First-principles data

Crystal  Space group  System  Functional  Remark  Result  measured
RuIr  No. 187  (11-20) slab, d_slab = 8.2 Å  DFT-PBE  -  E_surf 3.28 J/m2  -
W3Ge2Si4  No. 12  (010) slab, d_slab = 6.8 Å  DFT (LDA)  -  theoretical bandgap 0.00 eV  -
YSc2N3  No. 71  (001) slab, d_slab = 14.7 Å  DFT-r2SCAN  -  E_surf 3.14 J/m2  -
TaWMo  Fmm2  -  DFT-r2SCAN  -  density of states within about 0.2 eV of the Fermi energy 0.450 states/eV per atom; mean Fermi velocity ⟨vF⟩ 7.828 10⁵ m/s  -
CrVO4-type PVO4  Cmcm  -  HSEsol  not the ground state  net magnetization 0.33 μ_B/atom  -
AgGaNBr  No. 160  (11-20) slab, d_slab = 8.3 Å  DFT-PBEsol  -  theoretical bandgap 0.77 eV  -
Ir4Pt2CoNiSi8  No. 8  -  DFT-PBEsol  -  theoretical density 11.31 g/cm^3; mean nearest-neighbour (NN) spacing 2.348 Å; a-axis length 10.70 Å; cell length b 6.814 Å; unit cell dimension c 8.073 Å; conventional unit-cell parameter β 131.5 deg  -
HfZr3Ti2N6  P-3m1  neutral Zr vacancy (site 1 of 2), 48-atom cell, from the pure elements  RPBE  doubtful: it includes the strain energy of another functional's geometry  formation energy E_f 2.02 eV  -
Ta6SnPb  Pm-3  In substituting for Pb, 1 in 4  DFT-PBEsol  -  a-axis length 5.281 Å; average nearest-neighbor distance at the 12-coordinate dopant site 2.932 Å; volume change per atom -0.286 %  -
Ge2Sb2Te5  Cm  (010) surface, 9.2 Å film  WC  -  vacuum work function 4.64 eV  Ge2Sb2Te5 (metastable rock salt, Fm-3m): work function = 5.1 eV (film, (111) face, laser photoemission)
ZrSnS4  No. 10  substitutional Br on the S site (BrS) (next to 2 Sn and 1 Zr), 1 in every 16 substituted  PBE+D3(BJ)  -  a-axis length 5.835 Å; cell length b 3.649 Å; unit cell dimension c 6.467 Å; average nearest-neighbor distance at the 3-coordinate dopant site 2.859 Å; volume change per atom 2.708 %  -
Ni2GeSi  No. 26  (010) slab, d_slab = 11.5 Å  DFT-PBEsol  -  density of states within about 0.2 eV of the Fermi energy 0.530 states/eV per atom  -
Ge4SOSeTe  No. 6  -  MS2  doubtful: it includes the strain energy of another functional's geometry  formation energy referenced to the Pm phases of Ge4S2SeTe and Ge4O2SeTe 27.95 meV per atom  -
Ga2BAs3  No. 156  -  DFT-PBE  -  average volume per atom 20.6 A^3/atom  -
Mo7RuN8  No. 164  -  PET-OMat-S (machine-learned potential)  -  c44 138.2 GPa; Poisson's ratio (Voigt–Reuss–Hill average) 0.294  -
MgZn2O3  No. 12  -  DFT (LDA)  -  formation energy from the elements -2.09 eV atom⁻¹  -
FeSi-type ruthenium monosilicide  -  (001) slab, d_slab = 9.4 Å  DFT-PBE  -  vacuum work function 4.59 eV  -
WSeTe  No. 186  free-standing 2D crystal, 1-layer  PBE+D3(BJ)  -  energy of cleavage 0.63 J/m2  -
Hf5Zr  P-6m2  -  PET-OMAD-S (machine-learned potential)  -  VRH shear modulus G 45.22 GPa; Hill Young's modulus EH 118.1 GPa; frequency of the highest optical mode at Γ in the computed cell 171.1 1/cm; ΔE_mix vs. P6/mmm Zr and P6/mmm Hf -7.794 meV per atom  -
Al2PAs  No. 8  substitutional Sn on the As site (SnAs) (site 3 of 3), x_Sn = 8.33%  PBEsol0  -  theoretical energy gap between occupied and unoccupied states 1.306 eV; maximum spin magnetic moment on a single atom 0.236 Bohr magnetons  -
β-brass (CuZn)  Pm-3m  (110) surface, 6.3 Å film  DFT-PBE  doubtful  density of states within about 0.2 eV of the Fermi energy 0.304 states/eV per atom  -
cubic aluminum phosphide  -  -  PET-OMat-S (machine-learned potential)  -  average volume per atom 20.9 A^3/atom  -
ScCu3In2O6  No. 12  (010) slab, d_slab = 14.8 Å  DFT-PBEsol  -  mean nearest-neighbour (NN) spacing 1.890 Å; distance between the top and bottom atomic planes of the slab 12.98 Å; smallest interatomic separation 1.796 Å  -
rhombohedral LaCuO3  -  (11-20) slab, d_slab = 8.2 Å  DFT-r2SCAN  doubtful: it includes the strain energy of another functional's geometry  E_surf 1.05 J/m2  -